BiAlO3 (space group R3m) by DFT-PBE -> calculated smallest direct gap 3.016 eV
Mo2NbTaW2 (space group Amm2, no. 38), uniaxial strain ∥ [010]: -1% by PET-OMAD-S (machine-learned potential) -> volume 16.1 Å³ per atom
AsClTi (space group P3m1, no. 156), (0001) plane strained biaxially by +1% by PBE+D3(BJ) -> lattice constant a 3.491 Å, lattice constant c 5.889 Å, density 4.228 g/cm³, mean distance to the nearest neighbour 2.507 Å, shortest distance from As to its first shell of neighbours 2.479 Å, longest distance from As to its first shell of neighbours 2.479 Å
cubic LaAlO3 (space group Pm-3m) by PBE+D3 (remark: doubtful) -> hole mass (harmonic mean over directions) 0.903 m_e
AgAsClNi (space group R3m, no. 160) by DFT-PBEsol -> lattice constant a 3.266 Å, lattice constant c 22.59 Å, density 6.612 g/cm³, mean distance to the nearest neighbour 2.393 Å, shortest distance from As to its first shell of neighbours 2.310 Å, longest distance from As to its first shell of neighbours 2.467 Å
rutile F2Fe (space group P42/mnm, no. 136), strained +2.25% in shear between [110] and [001] by MACE-MPA-0 (machine-learned potential) (remark: without LO-TO splitting) -> highest zone-center phonon frequency 397 cm⁻¹ [experiment: unstrained F2Fe (P42/mnm): highest zone-centre phonon = 494 cm⁻¹ (Raman)]
Al2Au (space group I4/mcm, no. 140), (110) plane strained biaxially by +0.75% by EAM (force field) -> energy relative to the unstrained cell 0.272 meV/atom, mean in-plane stress, positive in tension 0.297 GPa
NaBiCl4, sheet by HSE06@PBE -> calculated band gap 3.78 eV